First-principles data

DFT-r2SCAN predicts that the (31-2) surface of Mg5SeS4 (space group C2/m) has an ionization potential of 5.74 eV.
DFT-r2SCAN predicts that CaCTeO5 (space group Pbca) has an enthalpy of formation of -1.93 eV/atom.
DFT-r2SCAN predicts that zincblende MgSe (space group F-43m) has a max. thickness-shear k² of 3.0 %, a largest transverse piezoelectric stress coefficient e31,f of a film clamped in plane of 0.22 C/m² and a maximum energy harvesting figure of merit e31,f²/ε of 0.8 GPa.
r2SCAN+rVV10 gives InBiO2 (space group R-3m) a G-modulus of 41 GPa and an elastic modulus (E) of 111 GPa.
r2SCAN+rVV10 gives CuLi2Sb (space group F-43m) a V/N of 15.4 Å³ per atom.
DFT-HSE06 gives LiAlSe2 (space group I-42d) a calculated min. direct gap of 3.97 eV and a calculated E_gap with SO coupling of 3.88 eV. Experiment gives LiAlSe2 (Pna21) a band gap of 3.6 eV (powder, optical band gap).
DFT-r2SCAN gives the (30-1) surface of Zr5S2 (space group C2/c) a workfunction of 3.47 eV.
PBEsol+DMFT at 600 K with a fixed double counting, paramagnetic gives WZr4C4 (space group I4/m) a paramagnetic DMFT band gap of 0.0 eV, an effective mass enhancement from dynamical mean-field theory of 1.04, a DMFT Sommerfeld coefficient per mole of formula units of 8.9 mJ/(mol K²), a largest DMFT instantaneous on-site magnetic moment (z component) of 1.70 Bohr magnetons and a largest persistent on-site moment along one axis in the paramagnetic DMFT solution of 0.08 Bohr magnetons.
r2SCAN+rVV10 gives AcN (space group P63mc) a highest longitudinal piezoelectric stress constant of 1.56 C/m², a d33,max of 67.1 pC/N, a g33,max of 258.4 mV m/N, a largest shear piezoelectric strain constant of 72.0 pC/N, a hydrostatic piezoelectric coefficient dh of 16.3 pC/N and a max. k_t² of 17.9 %.
r2SCAN+rVV10 gives La3PN5 (space group I4/mcm) an enthalpy of formation of -1.47 eV/atom.
DFT-r2SCAN predicts that the (111) surface of In3CrO6 (space group Ia-3) has an ionization potential of 5.16 eV.
DFT-r2SCAN gives ullmannite-type IrSbSe (space group P213) a net magnetic moment μ of 0.00 μ_B/atom.
DFT-HSE06 gives Cs3AuPb4 (space group Pmmn) a calculated min. direct gap of 1.19 eV and a calculated E_gap with SO coupling of 0.89 eV.
DFT-HSE06 gives CsCu3O2 (space group P-3m1) a calculated min. direct gap of 2.93 eV.
DFT-HSE06 predicts that SnAlCuS4 (space group Imma) has a calculated band gap of 1.46 eV.
DFT-PBEsol gives Sn6V6Y (space group P6/mmm) a net magnetic moment μ of 0.00 μ_B/atom.
DFT-r2SCAN predicts that NbYSrBaO6 (space group F-43m) has a net magnetic moment μ of 0.00 μ_B/atom.
DFT-HSE06 predicts that Ca2SBr2 (space group P-3m1) has a calculated band gap of 4.65 eV.
G0W0 with the Bethe-Salpeter equation (from r2SCAN) predicts that GaAuI4 (space group P2/c) has a calculated G0W0+BSE optical gap of 2.98 eV, a lowest zero-momentum exciton energy EX (G0W0/BSE) of 2.98 eV and a calculated binding energy of the exciton associated with the optical gap of 0.42 eV.
r2SCAN+rVV10 predicts that cubic K2TeBr6 has a calculated band gap of 1.98 eV. When K2TeBr6 (P21/c) is measured, the optical gap is 2.17 eV (optical).
r2SCAN+rVV10 gives GaMg2CuS4 (space group I-42m) a net magnetic moment μ of 0.00 μ_B/atom.
DFT-r2SCAN gives V2AlO4 (space group Fd-3m) a calculated band gap of 0.00 eV.
r2SCAN+Gutzwiller with U = 4.1 eV predicts that Ti3Ge (space group I-4) (u: 4.1) has a Gutzwiller mass enhancement m*/m of 1.10 and a Gutzwiller rms local moment √⟨m_z²⟩ at the most magnetic site of 1.58 Bohr magnetons.
DFT-r2SCAN gives BiIrTh (space group F-43m) a bulk modulus of 119 GPa.